Calculated properties

According to PBEsol, SrPbTi2O6 (Pmm2) (+1.6% biaxial strain in the (100) plane) has a calculated smallest direct gap of 2.168 eV.
At the PBEsol level, a 2D form of Hf2SnS3Se3 shows a calculated smallest direct gap of 1.134 eV.
At the PBEsol level, bismuth oxysulfide (I4/mmm) (on the lattice of Bi2O2Se) shows a calculated smallest direct gap of 1.299 eV.
At the PBE level, laurite (ruthenium disulfide) shows a calculated smallest direct gap of 0.811 eV. As measured, it has a smallest direct gap of 1.85 eV.
At the PBE0@PBE level, PbSnO2 (Pma2) shows a calculated smallest direct gap of 3.366 eV.
At the HSE03 level, anatase hafnia shows a calculated smallest direct gap of 6.139 eV. Measurements on HfO2 (phase not stated) find a smallest direct gap of 5.9 eV.
At the PBEsol level, germanium carbide (P3m1) (-1.5% biaxial strain in the (0001) plane) shows a calculated smallest direct gap of 3.457 eV.
At the LDA level, tin dioxide (P63mc) (+1.5% biaxial strain in the (0001) plane) shows a calculated smallest direct gap of 1.515 eV. In experiments on SnO2 (P42/mnm), the band gap is 3.7 eV (n-type).
According to GW (G0W0 from PBE), ordered Mg0.5Zn0.5O (P4/mmm) (+3% biaxial strain in the (001) plane) has a calculated smallest direct gap of 4.070 eV. When Mg0.5Zn0.5O (alloy, P63mc) is measured, the band gap is 4.5 eV (film).
According to r2SCAN, Cd2P2O7 (C2/m) has a calculated smallest direct gap of 4.298 eV.
At the GW (G0W0 from PBEsol) level, Ga2AlAs3 (I-4m2) shows a calculated smallest direct gap of 1.683 eV.
At the HSE06@PBE level, wurtzite AlN (P63mc) (+1% biaxial strain in the (0001) plane) shows a calculated smallest direct gap of 5.319 eV. When unstrained AlN (2H, P63mc) is measured, the band gap is 6.2 eV (direct).
According to AM05, bismuth ferrite (R3c) (at 5 GPa) has a calculated smallest direct gap of 0.670 eV.
At the PBEsol level, smithsonite (ZnCO3) (R-3c) (at 15 GPa) shows a calculated smallest direct gap of 4.587 eV.
At the r2SCAN level, ZrSiC2 (P3m1) (+0.8% biaxial strain in the (0001) plane) shows a calculated smallest direct gap of 1.245 eV.
According to GW (G0W0 from PBE), ordered MoSe1.5Te0.5 (P3m1) (+1.5% uniaxial strain along [0001]) has a calculated smallest direct gap of 1.472 eV. In experiments on MoSe1.5Te0.5 (alloy, P63/mmc), the optical gap is 1.42 eV (1 layer, photoluminescence peak).
According to PBEsol, BaPbZr2O6 (P4/mmm) has a calculated smallest direct gap of 3.441 eV.
According to GLLB-SC, a sheet of PbSnI6 (+1.2% biaxial strain in its plane) has a calculated smallest direct gap of 1.908 eV.
According to r2SCAN+D3(BJ), In2GaAlO6 (P-6m2) has a calculated smallest direct gap of 2.480 eV.
According to PBE+D3, alpha-cesium tin iodide has a calculated smallest direct gap of 0.191 eV.
At the GW (G0W0 from PBE) level, Sr2HfZrO6 (P4/mmm) shows a calculated smallest direct gap of 5.356 eV.
At the WC level, WZ aluminum arsenide shows a calculated smallest direct gap of 1.615 eV. As measured, AlAs (F-43m) has a smallest direct gap of 3.02 eV (at room temperature).
According to HSE06, sulfur (P3221) (+3% uniaxial strain along [1-100]) has a calculated smallest direct gap of 3.227 eV.
At the PBE0 level, 1T-HfS2 (P-3m1) (+3.38% shear strain between [1-100] and [0001]) shows a calculated smallest direct gap of 3.489 eV.
At the r2SCAN0 level, TaVO5 (P2/m) shows a calculated smallest direct gap of 3.216 eV.
According to HSEsol, GeSnO3 (Amm2) has a calculated smallest direct gap of 3.463 eV.
At the HSE06@PBE level, ordered ZnS0.5Te0.5 (R3m) shows a calculated smallest direct gap of 1.136 eV.
According to GW (G0W0 from PBE), CdI2-type magnesium iodide (+1.2% biaxial strain in the (0001) plane) has a calculated smallest direct gap of 5.117 eV.
According to HSE06@PBE, HfSnSi2O8 (I-4m2) has a calculated smallest direct gap of 4.413 eV.
At the PBEsol level, a 2D form of RuNiCl6 (-1% biaxial strain in its plane) shows a calculated smallest direct gap of 0.444 eV.
At the PBE level, Ge3TiO8 (C2/m) shows a calculated smallest direct gap of 1.893 eV.
According to HSE06@PBE, ordered In0.8Al0.2P (Imm2) (-1.6% biaxial strain in the (100) plane) has a calculated smallest direct gap of 1.634 eV. In experiments on In0.8Al0.2P (P63mc), the band gap is 1.8 eV (nanostructure, 300 K, broad cathodoluminescence peak assigned to the shell).